With r²SCAN, we obtain for trigonal ordered Cd$_{0.375}$Zn$_{0.625}$S (space group P3m1) (+2% axial strain in the [1$\bar{1}$00] direction) a volume of 21.8 Å³ per atom.
With DFT-LDA, we obtain for hcp Pd (space group P63/mmc) (at 6 GPa) a volume of 13.9 Å³ per atom. Experimentally, Pd (Fm-3m) at ambient pressure has a volume of 14.75 Å³/atom (diffraction).
Calculations on monoclinic GeSiCSn (space group Cm) ((001) in-plane biaxial strain of -1.5%) with GGA-PBE yield a volume of 18.4 Å³ per atom.
With GGA-PBE, we obtain for monoclinic Ni$_{3}$IrSi$_{4}$ (space group Pm) an energy of formation of -0.54 eV per atom.
With PBE+U, we obtain for SrFeNO2 (space group P4/mmm) a theoretical band gap of 0.00 eV.
With GGA-PBE, we obtain for orthorhombic ordered Ca$_{0.5}$Sr$_{0.5}$HfO$_{3}$ (space group Amm2) an energy of formation of -3.25 eV per atom.
With DFT-LDA, we obtain for a free-standing 2D crystal of SnMoS$_{2}$Se$_{2}$ (at the lattice parameters of ZrSnS$_{2}$Se$_{2}$) (remark: doubtful) a density of states within about 0.2 eV of the Fermi level of 0.415 states/eV per atom.
With r²SCAN, we obtain for Zr2N (space group P42/mnm) a density of states within about 0.2 eV of the Fermi level of 0.451 states/eV per atom.
Calculations on tetragonal ordered Zr$_{0.75}$Hf$_{0.25}$O$_{2}$ (space group P$\bar{4}$m2) (at the lattice parameters of Zr$_{3}$TiO$_{8}$) with GGA-PBEsol yield a mean electron mass of 0.82 electron masses.
With r²SCAN, we obtain for monoclinic BiAg$_{2}$O$_{3}$ (space group Pc) ([100]–[010] shear strain: +3.38%) a mean electron mass of 1.86 electron masses.
Calculations on trigonal SnMgO$_{2}$ (space group P3m1) with GGA-PBEsol yield an energy of formation of -1.78 eV per atom.
Calculations on tetragonal Ge$_{5}$Si (space group I$\bar{4}$m2) with GGA-PBEsol (remark: doubtful: the gap is so narrow that the bands may be crossed or inverted) yield a theoretical band gap of 0.05 eV.
Calculations on orthorhombic ordered Ba$_{0.5}$Sr$_{0.5}$RuO$_{3}$ (space group Pmma) (Pmma ordering, 33% unlike pairs) with GGA-PBEsol yield a density of states within about 0.4 eV of the Fermi level of 0.562 states/eV per atom, a spin polarisation near the Fermi level of -9.87 %, a largest spin moment on one atom of 0.854 μB and an energy relative to the Imm2 order of -3.988 meV/atom.
Calculations on α-cristobalite-like CO$_{2}$ (space group P4$_{1}$2$_{1}$2) with r²SCAN yield a theoretical smallest direct gap of 7.527 eV.
Calculations on D022 Ni$_{3}$V (space group I4/mmm) with optB88-vdW yield a density of states within about 0.2 eV of the Fermi level of 0.706 states/eV per atom and a mean Fermi velocity of 2.661 10⁵ m/s.
Calculations on trigonal Ag$_{2}$BaS$_{2}$ (space group P$\bar{3}$m1) with r²SCAN+D3(BJ) yield a mean electron mass of 0.20 electron masses.
Calculations on rhombohedral Sn$_{2}$AuRhZr$_{2}$ (space group R3m) with HSE06@PBE yield a theoretical smallest direct gap of 1.628 eV.
Calculations on orthorhombic IrFeP (space group Amm2) with GGA-PBE yield a net moment of 0.69 μB per atom.
With GGA-PBEsol, we obtain for orthorhombic InScYN$_{3}$ (space group Imm2) an energy of formation of -1.23 eV per atom.
Calculations on orthorhombic Bi$_{10}$Hf$_{3}$Mg$_{2}$Ba$_{3}$ (space group Amm2) with r²SCAN+rVV10 yield a density of states within about 0.4 eV of the Fermi level of 0.562 states/eV per atom.
With GGA-PBEsol, we obtain for monoclinic ordered Si$_{1.5}$Ge$_{1.5}$N$_{4}$ (space group Pm) (biaxially strained by -2.25% in the (001) plane, cell otherwise fixed) a mean distance to the nearest neighbour of 1.740 Å, a shortest distance from N to its first shell of neighbours of 1.704 Å and a longest distance from N to its first shell of neighbours of 1.835 Å.
Calculations on orthorhombic ordered Ga$_{0.5}$Al$_{0.5}$P (space group Ima2) with GGA-PBE yield a volume of 20.9 Å³ per atom.
Calculations on monoclinic ordered In$_{0.625}$Al$_{0.375}$P$_{0.875}$As$_{0.125}$ (space group Cm) ((001) in-plane biaxial strain of +1.5%) with GGA-PBEsol yield a longest distance from In to its first shell of neighbours of 2.610 Å and a strain normal to the (001) plane of -1.678 %.
Calculations on tetragonal Al$_{3}$Ga$_{2}$In$_{2}$As$_{7}$ (space group I$\bar{4}$m2) with GGA-PBEsol yield a mean electron mass of 0.05 electron masses.